First-principles data

Cu₂CoSnS₄ [Fmm2]
functional: PBEsol
lattice constant a: 7.527 Å
lattice constant b: 7.559 Å
lattice constant c: 10.47 Å
density: 4.827 g/cm³
mean distance to the nearest neighbour: 2.251 Å
shortest distance from Cu to its first shell of neighbours: 2.256 Å
experimental value: Cu2CoSnS4 (tetragonal, I-42m): density 4.577 g/cm³ (calculated from lattice parameters, X-ray)

α-BeBr₂, -2.4% uniaxial deformation along [001]
functional: PBE+D3(BJ)
lattice constant a: 5.512 Å
lattice constant b: 10.53 Å
lattice constant c: 5.367 Å
density: 3.601 g/cm³
mean distance to the nearest neighbour: 2.183 Å
shortest distance from Be to its first shell of neighbours: 2.183 Å
experimental value: BeBr2 (Ibam): a = 5.569, b = 10.405, c = 5.543 Å (diffraction, on the paper's own axes); unstrained BeBr2 (orthorhombic, Ibam): density 3.465 g/cm³ (298 K)

Ge₅Sn [P2/m], under biaxial strain of +2.4% in the (001) plane
functional: LDA
density of states within about 0.4 eV of the Fermi level: 0.081 states/eV per atom

Re₂O₄Cl₅ [P1], under biaxial strain of -0.75% in the (001) plane
functional: HSE06@PBE
net moment: 0.09 μB/atom

Nb₂TaN₃ [P-6m2]
functional: PET-OMat-S (machine-learned potential)
volume: 11.1 Å³/atom

rock salt LiH, under biaxial strain of -1.2% in the (111) plane
functional: PBE+D2
energy relative to the unstrained cell: 0.989 meV/atom
mean in-plane stress, positive in tension: -1.936 GPa

In₃Cu₅O₄ [P2]
functional: vdW-DF-cx
remark: doubtful: it includes the strain energy of another functional's geometry
energy of formation: -0.45 eV/atom

HfZrO4 [P21/m], -1% biaxial strain in the (001) plane
functional: HSE06@PBE
calculated band gap: 6.25 eV

HfZrTiSe₆ [P3m1]
functional: MACE-MPA-0 (machine-learned potential)
shear modulus (Hill average): 39.56 GPa
Young's modulus (Hill average): 102.7 GPa
elastic constant C11: 213.0 GPa
elastic constant C12: 54.35 GPa
elastic constant C13: 34.28 GPa
elastic constant C33: 124.5 GPa

SiGe [P-3m1], -1.5% uniaxial strain along [0001]
functional: GFN1-xTB (tight binding)
mean electron mass: 0.28 m_e

Ba₂SrTi₃O₉ [Pmm2], -2.4% uniaxial deformation along [001]
functional: PBE
longest distance from Sr to its first shell of neighbours: 3.449 Å
mean transverse strain: 0.539 %

Ga3NP2 [P3m1]
functional: r2SCAN
lowest optical phonon at the zone centre (negative if imaginary): 76.29 cm⁻¹

TiVO4 [I-4m2], +1.2% biaxial strain in the (110) plane
functional: PET-OMat-S (machine-learned potential)
volume: 11.7 Å³/atom

low cristobalite (SiO₂)
functional: PBEsol
volume: 14.9 Å³/atom
experimental value: volume 14.40 Å³/atom (338 K, diffraction)

Ga₂BAl₃N₆ [P31m], under biaxial strain of -1% in the (0001) plane
functional: LDA
hole mass (harmonic mean over directions): 0.612 m_e

WVSn₂S₈ [C2/m], +1.5% uniaxial deformation along [010]
functional: PBEsol
density of states within about 0.4 eV of the Fermi level: 0.468 states/eV per atom
energy relative to the unstrained cell: 0.287 meV/atom
uniaxial stress, positive in tension: 0.441 GPa

NaLi₂CuTiSe₄ [P-42m], P = 2 GPa
functional: HSE06
calculated smallest direct gap: 2.983 eV

Ga₅AlP₆ [Pm]
functional: RPBE
remark: doubtful
mean electron mass: 0.32 m_e

Ag [Fm-3m]
functional: LAK
mean Fermi velocity: 14.45 10⁵ m/s
shear modulus (Hill average): 26.26 GPa
Young's modulus (Hill average): 70.84 GPa
elastic constant C11: 96.68 GPa
elastic constant C12: 68.75 GPa
elastic constant C44: 40.04 GPa
experimental value: shear modulus 30 GPa (bulk), Young's modulus 82.7 GPa (isotropic), C11 124 GPa (single crystal, 300 K), C12 93 GPa (single crystal, 300 K), C44 45.3 GPa (single crystal, 298 K)

Pb₄Sn₂P₂O₁₃ [Imm2]
functional: MACE-MPA-0 (machine-learned potential)
volume: 12.9 Å³/atom

CeRuPO [P4/nmm]
functional: PBEsol
volume: 15.6 Å³/atom

GeSiO₄ [Cmmm]
functional: LDA
lowest optical phonon at the zone centre (negative if imaginary): 182.7 cm⁻¹
mean electronic relative permittivity: 3.809

Mn2As3O10 [P21/m]
functional: PBE+U
net moment: 0.60 μB/atom

cubic ZrO₂ [Fm-3m]
functional: PBE
remark: doubtful: it includes the strain energy of another functional's geometry
energy of formation: -3.34 eV/atom
experimental value: ZrO2 (baddeleyite, P21/c): formation enthalpy -1100.6 kJ/mol, or -3.8023 eV/atom